Calculated properties

GGA-PBEsol run on TiPdPtGa (F-43m), with the lattice vectors of TiPdNiGa finished: density of states within about 0.2 eV of the Fermi level = 0.731 states/eV per atom, mean Fermi velocity = 3.213 10⁵ m/s
DSH run on HfSSe (P21/m) finished: theoretical band gap = 1.6 eV
LAK run on Cu3Au-type CrPt3 finished: volume = 15 Å³/atom; vs experiment: volume = 14.52 Å³/atom (diffraction)
GGA-PBEsol run on YAl (Pm-3m) finished: density of states within about 0.2 eV of the Fermi level = 0.355 states/eV per atom, mean Fermi velocity = 5.425 10⁵ m/s, Drude plasma energy (mean over directions) = 3.600 eV, resistivity times mean free path, ρλ (mean over directions) = 23.38 10⁻¹⁶ Ω m²
AM05 run on VCo2Al (Fm-3m) finished: formation energy = -0.4 eV/atom
LDA run on In2Al2N3As (Pmm2) (remark: doubtful: it includes the strain energy of another functional's geometry) finished: formation energy = -0.6 eV/atom
r²SCAN run on Sc3GeS2 (P-3m1) finished: volume = 19 Å³/atom
HSE run on ZrWN2 (P-6) finished: density of states within about 0.4 eV of the Fermi level = 0.135 states/eV per atom
SevenNet-l3i5 (machine-learned potential) run on ScBi3S6 (R-3) finished: formation energy = -0.7 eV/atom
PET-OMat-S (machine-learned potential) run on Ag2LaZn3 (P6/mmm) finished: shear modulus (Hill average) = 33.85 GPa, Young's modulus (Hill average) = 87.93 GPa, elastic constant C11 = 116.4 GPa, elastic constant C12 = 49.09 GPa, elastic constant C13 = 47.33 GPa, elastic constant C33 = 136.3 GPa
HSE run on CaC2-III (C2/m) finished: lattice constant a = 7.200 Å, lattice constant b = 3.834 Å, lattice constant c = 7.378 Å, density = 2.187 g/cm³, mean distance to the nearest neighbour = 1.684 Å, β of the conventional cell = 107.0 °; vs experiment: a = 7.226, b = 3.853, c = 7.376 Å (X-ray powder diffraction refinement, on the paper's own axes), density = 2.17 g/cm³ (III, X-ray density)
SCAN run on CaZnOSe (P6_3mc) finished: hole mass (harmonic mean over directions) = 0.401 m_e